Computed values

Crystal	Symmetry	System	Theory	Remark	Mean atomic volume [Å3/atom]	experiment
CsRbBiTlCl<sub>6</sub>	F-43m	-	PET-MAD-S 1.6 (machine-learned potential)	-	36.8	-
magnesium dioxide	R-3m	-	revPBE+D3(BJ)	-	10.3	-
ZnGeN2	P21/c	-	PET-MAD-S 1.6+D3(BJ) (machine-learned potential)	-	11.8	ZnGeN2 (Pna21): volume = 11.40 Å³/atom (diffraction)
Li3Ag3I5Br	P3m1	-	DFT (PBEsol)	-	25.6	-
GaIn5N6	P3m1	+3% biaxial strain in the (11-20) plane	GFN1-xTB (tight binding)	-	17.1	-
HfNb<sub>4</sub>N<sub>5</sub>	I4/mmm	under 6 GPa	PET-OMAD-S (machine-learned potential)	-	10.5	-
SnSiGe<sub>2</sub>	P-4m2	(001) in-plane biaxial strain of +2%	DFT (PBE)	-	26.3	-
Sn5MgO6	P4mm	-	PET-OMat-S+D3(BJ) (machine-learned potential)	-	17.0	-
Hf<sub>3</sub>TiW<sub>8</sub>	R3m	uniaxial strain ε = -0.8% along [0001]	DFT (PBE)	-	18.1	-
ScIn<sub>3</sub>O<sub>6</sub>	R3	-	DFT (PBEsol)	-	12.4	-
L12 Au<sub>3</sub>Ni	-	under 4 GPa	DFT (PBE)	-	15.8	-
Sn<sub>4</sub>ZnSe<sub>5</sub>	I4/mmm	under 2 GPa	DFT-LDA	-	23.6	-
germanium(II) telluride	F-43m	-	r2SCAN+rVV10	-	37.1	GeTe (Fm-3m): volume = 27.27 Å³/atom (diffraction)
Fe<sub>2</sub>CoAu	P4/mmm	(110) in-plane biaxial strain of -4.5%	SevenNet-l3i5 (machine-learned potential)	doubtful: it relaxed to a cell whose proportions differ from the given one's by over 8%	12.9	-
HfSn2S6	C2/m	at 6 GPa	PET-OMat-S+D3(BJ) (machine-learned potential)	-	19.8	-
TaNbP<sub>2</sub>	Pmm2	uniaxial strain ε = -2% along [010]	MACE-MPA-0 (machine-learned potential)	-	15.4	-
B1 gallium mononitride	-	-	DFT (PBE)	-	9.8	GaN (P63mc): volume = 11.52 Å³/atom (diffraction)
SiGeC<sub>14</sub>	Imm2	(100) in-plane biaxial strain of -0.75%	GFN1-xTB (tight binding)	-	7.0	-
Zn5S3Se2	R3m	+1.5% biaxial strain in the (10-10) plane	MACE-MPA-0 (machine-learned potential)	-	22.0	-
MgZnSe<sub>2</sub>	P4/mmm	-	DFT (PBEsol)	-	19.8	-
GaAlN<sub>2</sub>	P3m1	P3m1 site ordering, fraction of unlike pairs = 17%	PBE+D3	-	11.3	-
kesterite Cu2ZnSnSe4	I-4	-0.75% biaxial strain in the (001) plane	r2SCAN meta-GGA	-	23.0	unstrained Cu2ZnSnSe4 (I-42m): volume = 22.93 Å³/atom (diffraction)
lanthanum hexaboride	Pm-3m	-	DFT (PBEsol)	-	10.1	volume = 10.26 Å³/atom (diffraction)
Ti<sub>2</sub>GeSi<sub>3</sub>	P2/c	(001) in-plane biaxial strain of +2%	DFT (PBEsol)	-	14.7	-
BaSrHfTiO<sub>6</sub>	F-43m	-	DFT (PBE)	-	13.6	-
wurtzite copper monochloride	-	(0001) in-plane biaxial strain of -1.5%	DFT (PBE)	-	19.8	unstrained CuCl (P63mc): volume = 21.25 Å³/atom (diffraction)
beta′-NbRu	-	uniaxial strain ε = -2.4% along [110]	DFT (PBEsol)	-	15.4	unstrained NbRu (P4/mmm): volume = 15.88 Å³/atom (diffraction)
antimony dioxide	P4<sub>2</sub>/mnm	-	DFT (PBEsol)	-	13.5	SbO2 (Pna21): volume = 12.81 Å³/atom (diffraction)
PdPtSi	P-62m	-	PET-OMat-S (machine-learned potential)	-	14.8	-
fluorite-type gold dialuminide	-	under 4 GPa	PET-OMat-S (machine-learned potential)	-	17.9	AuAl2 (Fm-3m) at ambient pressure: volume = 18.00 Å³/atom (diffraction)
Rb<sub>2</sub>PbCuBr<sub>6</sub>	Fm-3m	-	DFT (PBEsol)	-	31.8	-
MgZn<sub>2</sub>O<sub>3</sub>	P6<sub>3</sub>mc	under 12 GPa	r2SCAN meta-GGA	-	11.0	-